Crystal  Symmetry  measured  Functional  Remark  Result
monoclinic Ga4Ge4TeS3  Pm, no. 6  -  rVV10  -  crystallographic density Dx 4.396 g cm⁻³; nearest-neighbor distance averaged over all atoms 2.452 Å; a 6.790 Å; b lattice parameter 3.941 Å; cell parameter along the c axis 11.42 Å; β (conventional cell) 101.3 degrees
triclinic Po3Se2S4  P1, no. 1  -  r2SCAN+D3(BJ)  -  crystallographic density Dx 6.052 g cm⁻³; nearest-neighbor distance averaged over all atoms 2.398 Å; a 6.483 Å; b lattice parameter 6.754 Å; cell parameter along the c axis 6.988 Å; mean nearest-neighbour distance of Se 2.265 Å
trigonal Ti5CrSe6  P-31m, no. 162  -  PBEsol  -  crystallographic density Dx 6.417 g cm⁻³; nearest-neighbor distance averaged over all atoms 2.561 Å; a 5.871 Å; cell parameter along the c axis 6.634 Å; avg. distance from Ti to its 6 NNs 2.567 Å; avg. distance from Cr to its 6 NNs 2.557 Å
LiTiRuBi  F-43m  -  r2SCAN  -  crystallographic density Dx 9.360 g cm⁻³; nearest-neighbor distance averaged over all atoms 2.760 Å; a 6.374 Å; average distance from the Bi site to its 8 nearest neighbors 2.760 Å
rhombohedral V2IrC  R-3m, no. 166  -  r2SCAN  -  crystallographic density Dx 11.13 g cm⁻³; nearest-neighbor distance averaged over all atoms 2.168 Å; a 2.841 Å; cell parameter along the c axis 19.59 Å; average distance from the Ir site to its 12 nearest neighbors 2.765 Å
tetragonal ScPd2Si2  I4/mmm, no. 139  -  r2SCAN  -  crystallographic density Dx 6.518 g cm⁻³; nearest-neighbor distance averaged over all atoms 2.482 Å; a 3.990 Å; cell parameter along the c axis 10.05 Å; average distance from the Pd site to its 4 nearest neighbors 2.427 Å
rhombohedral ScAuF6  R-3, no. 148  -  PBEsol  doubtful  crystallographic density Dx 4.895 g cm⁻³; a 5.406 Å; cell parameter along the c axis 14.31 Å
orthorhombic NiCuGe  Amm2, no. 38  -  r2SCAN  -  crystallographic density Dx 7.745 g cm⁻³; nearest-neighbor distance averaged over all atoms 2.413 Å; a 4.060 Å; b lattice parameter 4.964 Å; cell parameter along the c axis 8.293 Å; average distance from the Ge site to its first coordination shell 2.490 Å
tetragonal Zr8Sn3Ge  I4mm, no. 107  -  r2SCAN  -  crystallographic density Dx 7.186 g cm⁻³; nearest-neighbor distance averaged over all atoms 2.901 Å; a 5.791 Å; cell parameter along the c axis 15.97 Å; avg. distance from Ge to its 9 NNs 2.943 Å; avg. distance from Sn to its 9 NNs 2.994 Å
orthorhombic Cs2CuCl  Cmcm, no. 63  -  r2SCAN  -  crystallographic density Dx 3.587 g cm⁻³; nearest-neighbor distance averaged over all atoms 3.184 Å; a 5.169 Å; b lattice parameter 28.08 Å; cell parameter along the c axis 4.655 Å; average distance from the Cu site to its 2 nearest neighbors 2.423 Å
orthorhombic Ag2ZnTiS2Te2  Fmm2, no. 42  -  r2SCAN  -  crystallographic density Dx 5.201 g cm⁻³; nearest-neighbor distance averaged over all atoms 2.446 Å; a 8.061 Å; b lattice parameter 8.508 Å; cell parameter along the c axis 12.07 Å; average distance from the Ti site to its 4 nearest neighbors 2.460 Å
monoclinic Cu2ZrSe3  C2/m, no. 12  -  r2SCAN  -  crystallographic density Dx 5.937 g cm⁻³; nearest-neighbor distance averaged over all atoms 2.442 Å; a 19.28 Å; b lattice parameter 3.879 Å; cell parameter along the c axis 6.865 Å; β (conventional cell) 97.21 degrees
monoclinic AlGaPBi  Cc, no. 9  -  HSE06  -  crystallographic density Dx 5.494 g cm⁻³; nearest-neighbor distance averaged over all atoms 2.474 Å; a 8.356 Å; b lattice parameter 8.355 Å; cell parameter along the c axis 7.168 Å; β (conventional cell) 125.6 degrees
tetragonal Ir (iridium)  I4/mmm, no. 139  Ir (Fm-3m): density 22.4 g/cm³ (298 K, rounded value)  r2SCAN  doubtful  crystallographic density Dx 21.63 g cm⁻³; nearest-neighbor distance averaged over all atoms 2.653 Å
monoclinic Zn6S5Se  C2/m, no. 12  -  r2SCAN  -  crystallographic density Dx 5.249 g cm⁻³; nearest-neighbor distance averaged over all atoms 2.500 Å; a 6.254 Å; b lattice parameter 10.84 Å; cell parameter along the c axis 6.249 Å; β (conventional cell) 109.4 degrees
Ta2Nb3Mn  R-3m  -  r2SCAN  -  crystallographic density Dx 11.18 g cm⁻³; nearest-neighbor distance averaged over all atoms 2.695 Å; a 5.442 Å; cell parameter along the c axis 12.09 Å; average distance from the Nb site to its 6 nearest neighbors 2.665 Å
tetragonal TiZr2Si2  P4/mbm, no. 127  -  r2SCAN  -  crystallographic density Dx 5.380 g cm⁻³; nearest-neighbor distance averaged over all atoms 2.598 Å; a 6.866 Å; cell parameter along the c axis 3.752 Å; average distance from the Zr site to its 6 nearest neighbors 2.770 Å
monoclinic Sr4Y3Sc5O16  Pm, no. 6  -  r2SCAN  -  crystallographic density Dx 4.904 g cm⁻³; nearest-neighbor distance averaged over all atoms 2.195 Å; a 9.860 Å; b lattice parameter 3.273 Å; cell parameter along the c axis 11.52 Å; β (conventional cell) 90.41 degrees
tetragonal KSbTe2  P4mm, no. 99  -  HSE06  -  crystallographic density Dx 4.368 g cm⁻³; nearest-neighbor distance averaged over all atoms 2.974 Å; a 4.450 Å; average distance from the K site to its 6 nearest neighbors 3.581 Å
ScBi3Se4Te2  Cm  -  r2SCAN+D3(BJ)  -  crystallographic density Dx 6.878 g cm⁻³; nearest-neighbor distance averaged over all atoms 2.826 Å; a 20.01 Å; b lattice parameter 4.127 Å; cell parameter along the c axis 7.313 Å; β (conventional cell) 96.27 degrees
orthorhombic K2PdO2  Cmc21, no. 36  K2PdO2 (Immm): density 4.436 g/cm³ (X-ray density, X-ray diffraction)  r2SCAN  -  crystallographic density Dx 4.358 g cm⁻³; nearest-neighbor distance averaged over all atoms 2.284 Å; a 3.134 Å; b lattice parameter 11.04 Å; cell parameter along the c axis 9.542 Å; average distance from the O site to its 2 nearest neighbors 2.060 Å
Ni2PtFe  P4/mmm  -  r2SCAN  -  crystallographic density Dx 12.47 g cm⁻³; nearest-neighbor distance averaged over all atoms 2.588 Å; avg. distance from Ni to its 12 NNs 2.588 Å; avg. distance from Pt to its 12 NNs 2.588 Å
cubic Nb6SbAl  Pm-3, no. 200  -  r2SCAN  -  crystallographic density Dx 8.165 g cm⁻³; nearest-neighbor distance averaged over all atoms 2.638 Å; a 5.237 Å; average distance from the Sb site to its 12 nearest neighbors 2.945 Å
trigonal K2PbSnSb2  P3m1, no. 156  -  r2SCAN  -  crystallographic density Dx 4.774 g cm⁻³; nearest-neighbor distance averaged over all atoms 3.150 Å; a 4.484 Å; cell parameter along the c axis 12.94 Å; average distance from the Sb site to its 3 nearest neighbors 2.960 Å
orthorhombic TlPO4 (thallic phosphate)  Cmcm, no. 63  a = 5.395, b = 8.01, c = 7.071 Å (X-ray diffraction, on the paper's own axes)  r2SCAN  -  crystallographic density Dx 6.319 g cm⁻³; nearest-neighbor distance averaged over all atoms 1.637 Å; a 5.441 Å; b lattice parameter 8.089 Å; cell parameter along the c axis 7.149 Å; average distance from the Tl site to its 6 nearest neighbors 2.259 Å
Mo3Mn3Ir3SiGe2  Imm2  -  r2SCAN  doubtful  crystallographic density Dx 12.03 g cm⁻³; nearest-neighbor distance averaged over all atoms 2.597 Å; a 4.275 Å; b lattice parameter 12.83 Å; cell parameter along the c axis 6.054 Å; avg. distance from Si to its 8 NNs 2.592 Å
trigonal SrLaPt2Sb2  P-3m1, no. 164  -  r2SCAN  -  crystallographic density Dx 8.992 g cm⁻³; nearest-neighbor distance averaged over all atoms 2.874 Å; a 4.535 Å; cell parameter along the c axis 8.919 Å; average distance from the Pt site to its 3 nearest neighbors 2.629 Å
tetragonal SrRuRhSi2  I-4m2, no. 119  -  r2SCAN  -  crystallographic density Dx 6.370 g cm⁻³; nearest-neighbor distance averaged over all atoms 2.556 Å; a 4.179 Å; cell parameter along the c axis 10.38 Å; average distance from the Rh site to its 4 nearest neighbors 2.369 Å
ilmenite-type manganese metastannate  -  a = 5.359, c = 14.505 Å (diffraction)  HSE06  not the ground state  crystallographic density Dx 6.112 g cm⁻³; nearest-neighbor distance averaged over all atoms 2.055 Å; a 5.362 Å; cell parameter along the c axis 14.51 Å; average distance from the Mn site to its 6 nearest neighbors 2.236 Å
Ca2LaNbO6  R-3  -  r2SCAN  -  crystallographic density Dx 4.686 g cm⁻³; nearest-neighbor distance averaged over all atoms 2.107 Å; a 5.929 Å; cell parameter along the c axis 14.25 Å; average distance from the Ca site to its 9 nearest neighbors 2.739 Å
LaY2Tl3Se6  C2/m  -  r2SCAN  -  crystallographic density Dx 6.426 g cm⁻³; nearest-neighbor distance averaged over all atoms 2.997 Å; a 7.369 Å; b lattice parameter 12.75 Å; cell parameter along the c axis 8.100 Å; β (conventional cell) 107.6 degrees
monoclinic HgPO2I  P21/m, no. 11  -  HSE06+D3  -  crystallographic density Dx 6.116 g cm⁻³; nearest-neighbor distance averaged over all atoms 1.893 Å; a 6.926 Å; b lattice parameter 4.148 Å; cell parameter along the c axis 7.380 Å; β (conventional cell) 89.52 degrees